Calculated properties

K6Na6BiP3 (space group #8) by PET-MAD-S 1.6 (machine-learned potential) => E_form -0.4 eV/atom
CaV2In4 (space group #139), lattice fixed to that of CaTi2In4 by PBEsol => magnetic moment per atom 0.2 μB per atom
Na2CdSTe (space group #156) by PET-OMat-S (machine-learned potential) => C44 10.81 GPa, Voigt-Reuss-Hill Poisson ratio ν_VRH 0.297, longitudinal sound velocity v_l (polycrystalline) 3.246 km s⁻¹, transverse wave speed c_T in a polycrystalline solid 1.744 km s⁻¹, Debye temperature from elastic wave velocities 192.8 K
CrGa (space group Pm-3m), -0.8% uniaxial strain along [111] by PBEsol => lattice parameter along the a axis 3.012 angstrom, volumetric mass density 7.396 g/cm^3, avg. NN distance r_NN 2.591 angstrom, shortest Cr–neighbor distance in the first coordination shell 2.591 angstrom, longest Cr–X distance (X = first-shell neighbor) 2.614 angstrom, mean lateral strain ε_lat 0.180 %
rhombohedral ZnIn2S4 (space group #160) by TM => calculated bandgap 0.4 eV; vs experiment: band gap = 2.86 eV (single crystal, optical absorption at room temperature)
CrIr3 (space group #194), +1.5% uniaxial strain parallel to [0001] by MVS => DOS near E_F (about ±0.2 eV) 0.789 states/eV per atom, spin polarization near the Fermi level 27.16 %, largest atomic spin magnetic moment 2.353 Bohr magnetons
Li4CdN2 (space group #12) by MACE-MPA-0 (machine-learned potential) => E_form -0.3 eV/atom
PbSbSe2I (space group #12), pressurized to 4.5 GPa by HSE06 => atomic volume 29 Å3/atom
Na3Mn2BiO6 (space group C2/m), at 5 GPa by CHGNet 0.3.0 (machine-learned potential) => atomic volume 12 Å3/atom
RuCu7 (space group #225) by LDA => DOS near E_F (about ±0.2 eV) 0.657 states/eV per atom
CaCd2SSe2 (space group #44) by PET-OMat-S (machine-learned potential) => E_form -1.0 eV/atom
Ga2SeSTe (space group Cc) by r²SCAN => lattice parameter along the a axis 10.25 angstrom, lattice parameter b 10.20 angstrom, lattice constant c 7.212 angstrom, volumetric mass density 4.564 g/cm^3, avg. NN distance r_NN 2.387 angstrom, β (conventional cell) 133.2 degrees
Hf3Si2GeN8 (space group #8), pressurized to 10 GPa by PBEsol => atomic volume 10 Å3/atom
Fe7Co (space group #225) by r2SCAN+rVV10 => atomic volume 12 Å3/atom
Sn3Ge2Si7 (space group #8), -1.2% uniaxial strain parallel to [001] by r²SCAN => longest Sn–X distance (X = first-shell neighbor) 2.754 angstrom, mean lateral strain ε_lat 0.349 %
LuCuBi2 (space group #129) by SG4 => atomic volume 23 Å3/atom
CaWSe4 (space group #88) by evGW@r2SCAN => calculated bandgap 1.7 eV
Ta2WS2Se4 (space group P3m1) by rev-vdW-DF2 => E_form -0.8 eV/atom
In2PbFeCl6 (space group #148), -0.8% uniaxial strain parallel to [11-20] by HSE06 => largest atomic spin magnetic moment 3.621 Bohr magnetons
Cu5HF4 (space group #166) by BEEF-vdW => DOS near E_F (about ±0.2 eV) 0.379 states/eV per atom
Pb3Ti2SnO9 (space group Cm), -3% uniaxial strain along [001] by PBEsol => hole eff. mass (directional harmonic avg.) 0.602 m_0, strain energy E_s 7.647 meV per atom, uniaxial tensile stress (negative in compression) -6.346 GPa
UTi2O6 (space group #12) by PBEsol => lattice parameter along the a axis 9.918 angstrom, lattice parameter b 3.728 angstrom, lattice constant c 6.820 angstrom, volumetric mass density 6.545 g/cm^3, avg. NN distance r_NN 1.934 angstrom, β (conventional cell) 120.1 degrees; vs experiment: a = 9.812, b = 3.77, c = 6.925 Å (brannerite (monoclinic), powder, diffraction, on the paper's own axes), density = 6.36 g/cm³ (brannerite, single crystal, X-ray density)
MgC2 (space group #136), biaxial ε_∥ = -1.5%, (100) plane by HSE06 => atomic volume 13 Å3/atom
Zn2LaBiO6 (space group #148), +1.8% [11-20]/[1-100] shear strain by PBEsol => strain energy E_s 0.808 meV per atom, shear stress 1.019 GPa
CaTl2Se2O8 (space group #166) by HSE06 => calculated bandgap 5.5 eV
In2Ga3Al3As8 (space group #156), biaxial ε_∥ = -0.8%, (10-10) plane by PBEsol => calculated direct band gap 0.315 eV
C26H26S2 (space group #2), pressurized to 2 GPa by r2SCAN+D3(BJ) => atomic volume 8 Å3/atom; vs experiment: C26H26S2 (P-1) at ambient pressure: volume = 9.44 Å³/atom (120 K, diffraction)
InAl2Ga2P3As2 (space group #8) by SevenNet-l3i5 (machine-learned potential) => E_form -0.4 eV/atom
Zr2GeC MAX phase by HSE06 => bulk modulus B 154 GPa
Cd3HgS4 (space group Amm2), +1.5% biaxial strain in the (010) plane by PBEsol => absorption edge at α = 10 μm⁻¹ 2.232 eV, spectral reflectance at 589 nm 22.82 %, refractive index at a wavelength of 589 nm 2.765, imaginary part of the refractive index at 589 nm 0.394, refractive index at a wavelength of 193 nm 2.347, imaginary part of the refractive index at 193 nm 1.601
C2N2S2Se (space group #62), under biaxial strain of +3.6% in the (001) plane, other dimensions fixed by rVV10 => average electron effective mass 0.83 m_0
ScIn2AlGaN5 (space group #8) by r²SCAN => lattice parameter along the a axis 11.03 angstrom, lattice parameter b 3.340 angstrom, lattice constant c 8.267 angstrom, volumetric mass density 5.504 g/cm^3, avg. NN distance r_NN 1.997 angstrom, β (conventional cell) 119.0 degrees